Within r2SCAN+rVV10, Au2I3Cl (P-1) is found to have a modulus of rigidity of 5 GPa and a modulus of elasticity in tension of 13 GPa.

ZnCdTe2 (I-42d) was studied in DFT-r2SCAN, where its relative energy of the α-NaFeO2-type phase equals 260 meV/atom.

Co2P2O7 (cobalt(II) pyrophosphate) (P21/c) was studied in r2SCAN+U, where its calculated E_g^dir equals 3.77 eV.

V5SiC2 (Cmcm) was studied in DFT-r2SCAN, where its net spin moment equals 0.00 μ_B/atom.

an AuSrBaN(10-11) slab (R3m) was studied in DFT-r2SCAN, where its surface energy γ equals 0.52 J m⁻².

Within r2SCAN+U, MoF3 (molybdenum(III) fluoride) (R-3c) is found to have a largest site-resolved magnetic moment of 1.75 μB, a saturation magnetic polarisation J_s of 0.00 T and an energy by which FM order is favored over the best competing order of -12 meV per magnetic atom. In the lab, MoF3 (R-3c) shows an ordered moment of 3 μB (rhombohedral VF3 type, for Mo, approximate, neutron diffraction).

a NiTaB2(100) slab (Pnma) (no spin) was studied in DFT-r2SCAN, where its surface energy γ equals 3.19 J m⁻².

Zn5Se4S (R3m) was studied in DFT-HSE06, where its average volume per atom equals 22.5 Å³/atom.

Within DFT-r2SCAN, NbCo2Pd (R-3m) is found to have a ρ of 9.94 g/cc, an energy relative to competing phases of 78 meV/atom, a cohesive energy (E_coh) of 5.11 eV atom⁻¹ and a density of states at the Fermi level of 0.51 per eV per atom.

Within DFT-r2SCAN, ε-titanium dihydride is found to have an incompressibility of 149 GPa. Measurements on TiH2 (I4/mmm) find a bulk modulus of 142 GPa (powder, synchrotron X-ray diffraction to 90 GPa).

AuCuF5 (P-1) was studied in r2SCAN+U, where its net spin moment equals 0.00 μ_B/atom.

Within r2SCAN+U, FeVO4 (I41md) is found to have a net spin moment of 0.00 μ_B/atom.

Pt6FeMg (Fm-3m) was studied in DFT-r2SCAN, where its modulus of rigidity equals 94 GPa and its modulus of elasticity in tension equals 248 GPa.

Mg2Ge3O8 (C2/m) was studied in AFQMC on the volume (with the RPA's size correction and r2SCAN's curve), where its bulk modulus K calculated with AFQMC equals 160.5 GPa and its AFQMC atomic volume equals 10.35 Å³/atom.

CoTiZr (Imma) was studied in DFT-r2SCAN, where its average volume per atom equals 16.1 Å³/atom.

GaLiSi2O6 (C2/c) was studied in DFT-r2SCAN, where its net spin moment equals 0.00 μ_B/atom.

Within PBEsol+DMFT at 600 K, MnMgN2 (Pnma) is found to have a magnetic-ion share of the DMFT DOS at the gap edge where that share is smaller (0 if gapless or if a wide band sets the gap) of 0.00 % and a site-averaged persistent magnetic moment μ_Mn in DMFT of 2.79 μB.

Within PBEsol+DMFT at 600 K with a fixed double counting, AlGaMn (P4/nmm) (double counting: fixed, bands: pbesol, kelvin: 600) is found to have a magnetic-ion share of the DMFT DOS at the gap edge where that share is smaller (0 if gapless or if a wide band sets the gap) of 0.00 % and a site-averaged persistent magnetic moment μ_Mn in DMFT of 2.25 μB.

Within r2SCAN+rVV10, Ga2Co (P4/mmm) is found to have a net spin moment of 0.00 μ_B/atom.

AlNi6Mn (P4/mmm) was studied in DFT-r2SCAN, where its ρ equals 8.15 g/cc, its energy relative to competing phases equals 8 meV/atom, its cohesive energy (E_coh) equals 4.63 eV atom⁻¹ and its density of states at the Fermi level equals 0.48 per eV per atom.

Nb2Co3Si (P63/mmc) was studied in DFT-r2SCAN, where its ρ equals 8.60 g/cc, its energy relative to competing phases equals 33 meV/atom, its cohesive energy (E_coh) equals 5.64 eV atom⁻¹ and its density of states at the Fermi level equals 0.98 per eV per atom.

AlB2-type yttrium diboride was studied in DFT-r2SCAN, where its ρ equals 5.04 g/cc, its energy relative to competing phases equals -8 meV/atom, its cohesive energy (E_coh) equals 6.12 eV atom⁻¹ and its density of states at the Fermi level equals 0.28 per eV per atom. In the lab, YB2 (P6/mmm) shows a density of 5.07 g/cm³ (AlB2 type, calculated from lattice constants, X-ray density).

The (201) surface of Mo2FeB2 (P4/mbm) was studied in DFT-r2SCAN, where its electron work function equals 4.77 eV.

Within DFT-r2SCAN, CrNb4Si3 (I4/mcm) is found to have an E_f of -0.64 eV atom⁻¹.

Within r2SCAN+rVV10, Cd4TeSe2S (I-42m) is found to have a modulus of rigidity of 15 GPa and a modulus of elasticity in tension of 40 GPa.

a Ni4Ti3As4(121) slab (Immm) was studied in DFT-r2SCAN, where its surface energy γ equals 0.96 J m⁻².

Within DFT-r2SCAN, BeCaSi2As4 (I-4) is found to have an average volume per atom of 22.9 Å³/atom.

ZrNb2C2 (R-3m) (double counting: fixed, bands: pbesol, kelvin: 600) was studied in PBEsol+DMFT at 600 K with a fixed double counting, paramagnetic, where its DMFT-calculated electronic gap of the paramagnet equals 0.0 eV, its DFT+DMFT mass enhancement factor equals 1.06, its γ_DMFT per f.u. equals 3.5 mJ/(mol K²), its long-lived local magnetic moment (DMFT) equals 0.00 μB and its DMFT instantaneous local magnetic moment equals 1.667 μB.

La2C2F (C2/c) was studied in r2SCAN+rVV10, where its net spin moment equals 0.00 μ_B/atom.

Cd2MgTe3 (Cc) was studied in r2SCAN+rVV10, where its net spin moment equals 0.00 μ_B/atom.

Within r2SCAN+U, Fe2SrO4 (P21/c) is found to have a largest site-resolved magnetic moment of 3.69 μB, a saturation magnetic polarisation J_s of 0.00 T and an energy by which FM order is favored over the best competing order of -272 meV per magnetic atom.

lanthanum zirconium oxide pyrochlore was studied in DFT-HSE06, where its calculated E_g^dir equals 5.60 eV.